DFT results

In the lab, bulk YPO4 (I41/amd) shows an optical gap of 8.55 eV (powder, 7 K, exciton peak in VUV luminescence excitation spectrum). According to PBE0, a (110)-oriented xenotime yttrium phosphate surface [No. 141] (12.2-Å-thick slab) has a calculated E<sub>gap</sub> of 7.2 eV.

At the HSE06@PBE level, HfSn2GeO8 [P2/m] shows a calculated E<sub>gap</sub> of 3.3 eV.

Measurements on bulk BiSI (Pnma) find a band gap of 1.59 eV. At the HSE06@PBE level, the (010) face of demicheleite-(I) (bismuth sulfoiodide) (6.2-Å-thick slab) shows a calculated E<sub>gap</sub> of 2.3 eV.

Measurements on bulk Ga2S3 (Cc) find a band gap of 3.4 eV. At the DFT (PBEsol) level, the (010) surface of monoclinic Ga2S3 [Cc] (6.4 Å film) shows a calculated E<sub>gap</sub> of 2.0 eV.

According to DFT (PBE), the (100) surface of Na2La2Sb2O [Imm2] (7.0 Å film) has a calculated E<sub>gap</sub> of 0.0 eV.

In the lab, bulk NbO2 (I41/a) shows a band gap of 0.88 eV. According to DFT (PBE), the (100) surface of NbO2 [C2/m] (18.5 Å film) has a calculated E<sub>gap</sub> of 0.0 eV.

At the HSE06@PBE level, a two-dimensional crystal of GaAlTe<sub>2</sub> [No. 156] (layer count 1) shows a calculated E<sub>gap</sub> of 2.5 eV.

Measurements on bulk YNbO4 (C2/c) find an optical gap of 4.4 eV (luminescence excitation spectrum). According to HSE06@PBE, a (110)-oriented fergusonite yttrium niobate surface [No. 15] (9.6-Å-thick slab) has a calculated E<sub>gap</sub> of 5.4 eV.

According to DFT (PBEsol), the (100) surface of Ga3P2As [Imm2] (5.8 Å film) has a calculated E<sub>gap</sub> of 0.3 eV.

When GaS (2H hexagonal, P63/mmc) is measured, the band gap is 2.7 eV (few layers, 5 layers, spectroscopic imaging ellipsometry). At the HSE06@PBE level, a two-dimensional crystal of beta-gallium(II) sulfide [No. 194] (4-layer slab) shows a calculated E<sub>gap</sub> of 2.4 eV.

According to PBEsol+D3(BJ), normal spinel magnesium indium oxide has a calculated E<sub>gap</sub> of 2.0 eV.

At the DFT-LDA level, Zr<sub>2</sub>SnPbH<sub>6</sub> [No. 38] shows a calculated E<sub>gap</sub> of 0.0 eV.

As measured, ZnSe0.5Te0.5 (alloy, F-43m) has a band gap of 2.12 eV. At the PBE0@PBE level, Zn<sub>2</sub>SeTe [No. 160] shows a calculated E<sub>gap</sub> of 2.0 eV.

At the DFT (PBEsol) level, the (11-20) surface of GeSi2 [P3m1] (3.9 Å film, hydrogen-capped) shows a calculated E<sub>gap</sub> of 2.1 eV.

According to r²SCAN+rVV10, a (110)-oriented L10 FeNi surface (8.7-Å-thick slab) has a calculated E<sub>gap</sub> of 0.0 eV.

At the DFT (PBE) level, the (100) surface of alpha-RbAlF4 [P4/mbm] (10.4 Å film) shows a calculated E<sub>gap</sub> of 6.0 eV.